Computed values

Within r²SCAN, Mn8Ir2Pt7Ga2 intermetallic (I4mm, no. 107) is found to have a total magnetic moment per atom of 0.00 μB per atom. cesium strontium vanadium iodide (Cs2SrVI6) (P21/c, no. 14) was studied in PBE, where its total magnetic moment per atom equals 0.00 μB per atom. manganese cobalt copper carbide (MnCo2CuC) (P4/mmm, no. 123) was studied in r²SCAN, where its total magnetic moment per atom equals 1.41 μB per atom. Within r²SCAN, gadolinium tin antimonide (Gd6SnSb) (Fm-3m, no. 225) is found to have a total magnetic moment per atom of 6.06 μB per atom. Within r²SCAN, MoZnB (Cmcm) is found to have a total magnetic moment per atom of 0.00 μB per atom. Within r2SCAN+U, potassium scandium chromium fluoride (K4ScCr2F12) (Fdd2, no. 43) is found to have a total magnetic moment per atom of 0.00 μB per atom. Within r2SCAN+U+rVV10, vanadium(III) iodide (VI3) (P63/mcm, no. 193) (remark: the magnetic order is undecided) is found to have a total magnetic moment per atom of 0.00 μB per atom. As measured, VI3 (R-3) has a saturation moment per atom of 0.3 μB (magnetization). Within r2SCAN+rVV10, NdSb4Te4 (P-3m1, no. 164) (remark: 4f moments left out) is found to have a total magnetic moment per atom of 0.00 μB per atom. Cs2NaCl (I41/amd) was studied in r2SCAN+rVV10, where its total magnetic moment per atom equals 0.00 μB per atom. PbGeBr6 (R-3) was studied in rev-vdW-DF2, where its total magnetic moment per atom equals 0.00 μB per atom. zirconium oxydifluoride (ZrOF2) (P4/mmm, no. 123) was studied in PBE, where its total magnetic moment per atom equals 0.00 μB per atom. La2InI2 (P-3m1) was studied in r2SCAN+rVV10, where its total magnetic moment per atom equals 0.00 μB per atom. Within r²SCAN, LuScPt2 (Fm-3m) is found to have a total magnetic moment per atom of 0.00 μB per atom. chromium nickel silicide (CrNiSi2) (P21, no. 4) was studied in PBE, where its total magnetic moment per atom equals 0.00 μB per atom. Within r²SCAN, BaSmIr intermetallic (P4/nmm, no. 129) (remark: 4f moments left out) is found to have a total magnetic moment per atom of 0.00 μB per atom. Within r2SCAN+rVV10, sodium magnesium aluminum sulfide (NaMg2AlS4) (Cm, no. 8) is found to have a total magnetic moment per atom of 0.00 μB per atom. LiNiWCl6 (P2221) was studied in r2SCAN+U+rVV10, where its total magnetic moment per atom equals 0.00 μB per atom. Sr2FeGaO5 (Ima2) was studied in r2SCAN+U, where its total magnetic moment per atom equals 0.00 μB per atom. Within r2SCAN+U, yttrium iron oxide (YFeO2) (R-3m, no. 166) is found to have a total magnetic moment per atom of 0.00 μB per atom. Within PBE, Ni7Cu2Al5 intermetallic (R-3m, no. 166) is found to have a total magnetic moment per atom of 0.00 μB per atom. Fe2O(AsO4) (Pnma) was studied in r2SCAN+U, where its total magnetic moment per atom equals 0.00 μB per atom. SnNbS2 (P63/mmc) was studied in PBE, where its total magnetic moment per atom equals 0.00 μB per atom. caesium cadmium triiodide (CsCdI3) (P-1, no. 2) was studied in r2SCAN+rVV10, where its total magnetic moment per atom equals 0.00 μB per atom. Within r²SCAN, molybdenum manganese iron boride (MoMn2FeB) (Cmcm, no. 63) is found to have a total magnetic moment per atom of 0.00 μB per atom. Within r2SCANh, sodium copper arsenide (Na2CuAs) (Cmcm, no. 63) is found to have a total magnetic moment per atom of 0.00 μB per atom. Within r²SCAN, rhenium cobalt nitride (Re7CoN2) (Pmm2, no. 25) is found to have a total magnetic moment per atom of 0.00 μB per atom. Within r²SCAN, manganese copper aluminum silicide (Mn2CuAlSi3) (I4mm, no. 107) is found to have a total magnetic moment per atom of 0.00 μB per atom. AlH3TeO6 (P63, no. 173) was studied in r2SCAN+rVV10, where its total magnetic moment per atom equals 0.00 μB per atom. Rb2TaO2N (Cmcm, no. 63) was studied in HSEsol, where its total magnetic moment per atom equals 0.00 μB per atom. lead diiodide (PbI2) (Cmcm, no. 63) was studied in PBE, where its total magnetic moment per atom equals 0.00 μB per atom. Ag2PtCl6 (Fm-3m) was studied in r2SCAN+rVV10, where its total magnetic moment per atom equals 0.00 μB per atom. Within r2SCAN+rVV10, Tl2CaThTe4 (I-42m) is found to have a total magnetic moment per atom of 0.00 μB per atom.